First-principles data

crystal, space group, case, method, remark, result, observed
alpha-TeO2, P4_12_12, "P_O defect, 3.12% P substitution", HSE06, doubtful, calculated widest gap near the Fermi level 1.561 eV, "undoped TeO2 (α, P41212): optical gap = 3.75 eV"
Zr3Ta2AlC2, P3m1, "(11-20) surface, 6.3 Å film", LDA, doubtful: it includes the strain energy of another functional's geometry, surface energy 2.65 J/m2, -
VW3N4, Imm2, -, PBEsol, -, elastic Debye temperature 609.6 K, -
LuNbO4, C2/m, "(001) surface, 13.5 Å film", HISS+SOC, -, calculated smallest direct gap 6.001 eV, -
InMnF3, C2/m, "(100) surface, 16.2 Å film", HISS, not the ground state, net magnetic moment 1.00 μB/atom, -
B3AlNAs2P, Amm2, -, HSE06, -, volume 12.6 Å³/atom, -
Cs2CaF4, I4/mmm, "(001) face, d_slab = 14.7 Å", r²SCAN+SOC, -, surface energy 0.16 J/m2, -
Sr3Ca2Al5Sn, P-6m2, -, PBEsol, -, density of states within about 0.4 eV of the Fermi level 0.447 states/eV per atom, -
Cs2OsO2F4, C2/m, "(010) face, d_slab = 6.3 Å", HSE06, -, mean distance to the nearest neighbour 2.085 Å; distance between the film's outermost nuclei 5.444 Å; shortest distance between two atoms 1.723 Å, -
BaLaAu2Zn2, P-3m1, "Ga_Zn defect, 1 in every 8 substituted", HSE06, -, substitution energy -0.33 eV, -
rutile VO2, P42/mnm, "(110) surface, 12.8 Å film", SevenNet-l3i5 (machine-learned potential), -, surface energy 0.55 J/m2, -
SrS2, C2/c, "neutral S interstitial, 24-atom cell", ωB97X, -, calculated widest gap near the Fermi level 7.130 eV; calculated gap between filled and empty levels 7.130 eV, "SrS2 (C2/c): band gap = 2.47 eV (nanostructure, diffuse reflectance)"
ReO3-type CaZrF6, -, "(110) face, d_slab = 12.0 Å", HSE03, -, calculated band gap 7.67 eV, -
Ti2Pt3Cu3, R32, "(10-10) face, d_slab = 10.1 Å", HSE12s, -, density of states within about 0.2 eV of the Fermi level 0.425 states/eV per atom, -
NbCoGe, Pnma, "(010) surface, 5.6 Å film", HSE06, -, work function 4.58 eV, -
Mg2Pd3Sb, P-3m1, "(10-10) surface, 11.7 Å film", r2SCAN, -, density of states within about 0.2 eV of the Fermi level 0.403 states/eV per atom, -
Cd2OSe, I-42d, "(110) face, d_slab = 5.9 Å", r2SCAN, -, calculated band gap 1.43 eV, -
Ca4In3, R-3, "V_Ca^0 defect (next to 8 Ca and 6 In), supercell of 28 atoms", HISS, -, density of states within about 0.4 eV of the Fermi level 0.435 states/eV per atom, -
Cd4Al6O12S, I-43m, "V_Al^0 defect, 46-atom supercell, referenced to the pure elements", MACE-MPA-0 (machine-learned potential), -, formation energy 11.29 eV, -
ordered In0.6Al0.4As0.8Sb0.2, Imm2, -, HSE06, -, calculated band gap 0.89 eV, -
V5Se4, I4/m, "(110) face, d_slab = 6.5 Å", PBEsol, -, surface energy 0.76 J/m2, -
CsCaSbCl6, P312, "(11-20) surface, 3.5 Å film", HSE06, -, ionization energy 7.16 eV, -
MnCoPtGa, -, "(110) film, about 8 Å thick, with Ni for the outermost Co", r2SCAN, -, work function 4.75 eV, -
InN, F-43m, "Ni substituting for In, 12.5% Ni", PBEsol+DMFT, -, largest lasting moment of a d shell in the paramagnet 2.636 μB; largest instantaneous moment of a d shell 2.699 μB, -
Ni4AuAl3, P4/mmm, "Zn_Al defect (site 1 of 3), 1 in every 12 substituted", HSE12s, -, density of states within about 0.4 eV of the Fermi level 0.350 states/eV per atom, -
TiTaNb2N4, P4mm, "(110) surface, 4.3 Å film", PET-OMat-S (machine-learned potential), -, surface energy 1.01 J/m2, -
IrRhNi2Al4, R-3m, "(11-20) face, d_slab = 4.2 Å", PBEsol, -, density of states within about 0.2 eV of the Fermi level 0.598 states/eV per atom, -
RhNi3Ge4, Pm, -, PBEsol, -, density of states within about 0.4 eV of the Fermi level 0.325 states/eV per atom, -
CoV2Se4, C2/m, -, MACE-MPA-0 (machine-learned potential), -, volume 17.4 Å³/atom, -
YCuMnTe3, Cmcm, -, r²SCAN+rVV10, -, lattice constant a 4.130 Å; lattice constant b 14.51 Å; lattice constant c 11.31 Å, -
NaMg2AlSe4, I-42m, "(100) surface, 6.3 Å film", r2SCAN, -, electron affinity 3.53 eV, -
Fe5Ni7, C2/m, "(100) surface, 5.3 Å film", PBEsol, -, surface energy 2.76 J/m2, -